Computed values

Q: What does DFT-PBE give for Cr<sub>2</sub>NbP<sub>4</sub>Ti (Pm, #6) (under 6 GPa pressure)?
A: The mean atomic volume is 14 Å3/atom.

Task: estimate the DFT-r2SCAN result for β-CsI<sub>3</sub>Pb.
Answer: mean atomic volume 49 Å3/atom
In experiments on CsI3Pb (Pnma), the volume is 47.46 Å³/atom (295 K, diffraction).

Task: estimate the DFT (LDA) result for ordered Ge<sub>0.5</sub>Si<sub>0.5</sub>C (P-6m2, #187).
Answer: mean atomic volume 14 Å3/atom

Q: What does DFT-r2SCAN give for CoCuTi<sub>2</sub> (P4/mmm, #123)?
A: The mean atomic volume is 14 Å3/atom.

Q: What does MACE-MPA-0+D3(BJ) (machine-learned potential) give for ordered GaSe<sub>0.5</sub>S<sub>0.5</sub> (P6<sub>3</sub>mc, #186) (+1.5% (0001) biaxial strain)?
A: The mean atomic volume is 24 Å3/atom.

Q: What does DFT-PBE give for CsCl-type RhY?
A: The mean atomic volume is 20 Å3/atom.
Experiment gives it a volume of 19.77 Å³/atom (diffraction).

Q: What does PET-OMat-S (machine-learned potential) give for As<sub>2</sub>In<sub>3</sub>N (Imm2, #44)?
A: The mean atomic volume is 24 Å3/atom.

Q: What does DFT-PBE give for MoSi<sub>4</sub>Ti<sub>2</sub>V (Pmm2, #25) (+3% (010) biaxial strain)?
A: The mean atomic volume is 15 Å3/atom.

Q: What does DFT-PBEsol give for N<sub>4</sub>TaTi<sub>2</sub>Zr (C2/m, #12)?
A: The mean atomic volume is 10 Å3/atom.

Task: estimate the DFT-PBEsol result for In3GaTe4 (I422) (+0.75% biaxial strain in the (001) plane).
Answer: mean atomic volume 30 Å3/atom

Task: estimate the DFT-PBEsol result for WAg (Cmmm) (at 7.5 GPa).
Answer: mean atomic volume 16 Å3/atom

Task: estimate the PBE+D3(BJ) result for Bi<sub>2</sub>SbTe<sub>3</sub> (P3m1, #156) (+1% (0001) biaxial strain).
Answer: mean atomic volume 33 Å3/atom